DFT results

HSE predicts that CaPbSb2Br4 (space group P3m1) has a theoretical Eg^dir of 1.41 eV.
HSE predicts that SrNb2O6 (space group Pbcn) has a theoretical bandgap of 5.3 eV. Measurements on SrNb2O6 (P21/c) find a band gap of 4.18 eV (powder, UV-vis diffuse reflectance absorption edge).
HSE gives Al6B19O30N5 (space group R3m) a theoretical bandgap of 8.7 eV.
r²SCAN gives cubic double perovskite Sr2GaTaO6 a theoretical bandgap of 4.5 eV.
PBE+MBD-FI predicts that YSeCl (space group Pmmn) (scheme: MBD-FI, parts: layers) has an atomic volume (PBE+MBD-FI) of 26.75 A^3/atom and an exfoliation energy per unit area at the PBE+MBD-FI level of 11.5 meV Å⁻².
HSE predicts that WO2I2 (space group C2/c) has a theoretical Eg^dir of 0.55 eV.
r2SCAN+rVV10 with independent particles and HSE06's gap predicts that RbSnBr3 (space group R3c) has an IPA optical dielectric constant of 4.34, a polarization anisotropy of the absorption onset of 0.05 eV and an α at λ = 589 nm of 0.00 per μm.
r²SCAN gives Mn2AuH (space group I-4m2) a theoretical bandgap of 0.0 eV.
r²SCAN predicts that RbGeCl3 (space group P2_1/m) has a heat of formation of -1.5 eV atom⁻¹.
r²SCAN gives NaTiSbO5 (space group Cc) a heat of formation of -2.2 eV atom⁻¹.
PBEsol, on the structure from r2SCAN+rVV10 gives RbAuP (space group Cmce) an ε∞ (PBEsol) of 7.78.
r2SCAN+rVV10 gives Cs2Ni3P3 (space group P-6m2) an average volume per atom of 22 A^3/atom.